formula & symmetry & case & functional & remark & result & observed \\
\hline
trigonal Al2 As1 Ca1 Ga1 & P3m1, trigonal & under uniaxial strain of -3% in the [0001] direction & PW91 & - & density of states within about 0.2 eV of the Fermi level 0.222 states/eV per atom; energy relative to the unstrained cell 4.832 meV/atom; uniaxial stress, positive in tension -2.200 GPa & - \\
Pb2SSe & Amm2 & - & r2SCAN+rVV10 & - & lattice constant a 4.358 Å; lattice constant b 4.213 Å; lattice constant c 11.86 Å; density 8.015 g/cm³; mean distance to the nearest neighbour 2.748 Å & - \\
monoclinic Cr1 Hf3 N7 Nb3 & Cm, monoclinic & biaxially strained by +0.75% in the (010) plane & PBE & - & density of states within about 0.4 eV of the Fermi level 0.332 states/eV per atom & - \\
orthorhombic As1 Br1 Cu1 Ga1 & I2_12_12_1, orthorhombic & - & PW91 & - & volume 25 Å³ per atom & - \\
trigonal Al2 As1 Sb1 & P3m1, trigonal & - & PET-OMat-S (machine-learned potential) & - & formation energy -0.3 eV per atom & - \\
tetragonal HfO2 (hafnium dioxide) & P4_2/nmc, tetragonal & under biaxial strain of -3.6% in the (100) plane, other dimensions fixed & PET-MAD-S 1.6 (machine-learned potential) & without LO-TO splitting & highest zone-center phonon 733 cm⁻¹ & unstrained HfO2 (P21/c): highest zone-centre phonon 773 cm⁻¹ (Raman scattering) \\
tetragonal Gd1 Hg1 In1 Na1 & P4/nmm, tetragonal & - & r2SCAN & - & volume 25 Å³ per atom & - \\
V2MnFe & P4/mmm & - & PBEsol & - & density of states within about 0.2 eV of the Fermi level 0.953 states/eV per atom; mean Fermi velocity 2.539 10⁵ m/s; spin polarisation near the Fermi level 43.38 %; largest spin moment on one atom 0.663 μB & - \\
orthorhombic Ba2 O6 Ti1 Zr1 & Amm2, orthorhombic & biaxially strained by +1% in the (001) plane & PBEsol & - & electron effective mass 0.69 electron masses & - \\
hexagonal C1 O1 Ru2 & P-6m2, hexagonal & - & PBEsol & - & density of states within about 0.2 eV of the Fermi level 0.886 states/eV per atom & - \\
monoclinic HfSiO4 (hafnium(IV) silicate) & P2, monoclinic & -2.25% axial strain along [010] at fixed cross-section & r2SCAN & - & electron effective mass 0.60 electron masses & - \\
gamma-tellurium(IV) oxide & - & under uniaxial strain of +0.8% in the [100] direction & PET-OMAD-S+D3(BJ) (machine-learned potential) & doubtful: it relaxed to a cell whose proportions differ from the given one's by over 8% & volume 14 Å³ per atom & unstrained TeO2 (P212121): volume 15.23 Å³/atom (diffraction) \\
orthorhombic Mn1 Ni2 P2 Sc1 & Pmn2_1, orthorhombic & - & PBEsol & - & density of states within about 0.4 eV of the Fermi level 0.576 states/eV per atom; spin polarisation near the Fermi level -0.51 %; largest spin moment on one atom 2.934 μB & - \\
4H-zinc(II) sulfide & P6_3mc, hexagonal & biaxially strained by +1.5% in the (0001) plane & CHGNet 0.3.0+D3(BJ) (machine-learned potential) & - & energy relative to the unstrained cell 3.789 meV/atom; mean in-plane stress, positive in tension 2.044 GPa & - \\
GeSi3O8 & P321 & P321 order with 12% unlike pairs & r2SCAN & - & density 2.426 g/cm³; mean distance to the nearest neighbour 1.633 Å; lattice constant a 5.079 Å; lattice constant c 17.46 Å & - \\
hexagonal As1 C2 Cl1 Mn4 & P-6m2, hexagonal & - & r2SCAN & - & density of states within about 0.2 eV of the Fermi level 0.346 states/eV per atom; spin polarisation near the Fermi level 14.88 %; largest spin moment on one atom 3.310 μB & - \\
rhombohedral LiVO3 (lithium metavanadate) & R-3, rhombohedral & - & vdW-DF-cx & - & volume 10 Å³ per atom & - \\
WSSe & Pm & - & PBE+D3(BJ) & - & volume 19 Å³ per atom & - \\
monoclinic C5 W6 & C2/m, monoclinic & +1.5% axial strain along [100] at fixed cross-section & LDA & - & mean distance to the nearest neighbour 2.141 Å; shortest distance from W to its first shell of neighbours 2.117 Å; longest distance from W to its first shell of neighbours 2.295 Å & - \\
monoclinic As1 Ga4 P3 & Cm, monoclinic & - & PBE & - & hole mass (harmonic mean over directions) 0.178 m_e & - \\
cubic Fe4 Hf1 Ti1 & F-43m, cubic & - & PET-OMat-S (machine-learned potential) & - & lowest optical phonon at the zone centre (negative if imaginary) 142.1 cm⁻¹ & - \\
tetragonal Al1 In1 P2 & P-4m2, tetragonal & - & PBEsol & - & volume 23 Å³ per atom & - \\
orthorhombic ZrSiO4 (zirconium(IV) silicate) & Cmmm, orthorhombic & - & PBEsol & - & volume 10 Å³ per atom & ZrSiO4 (I41/amd): volume 10.99 Å³/atom (diffraction) \\
ZnSn3O4 & P4mm & - & rVV10 & - & volume 18 Å³ per atom & - \\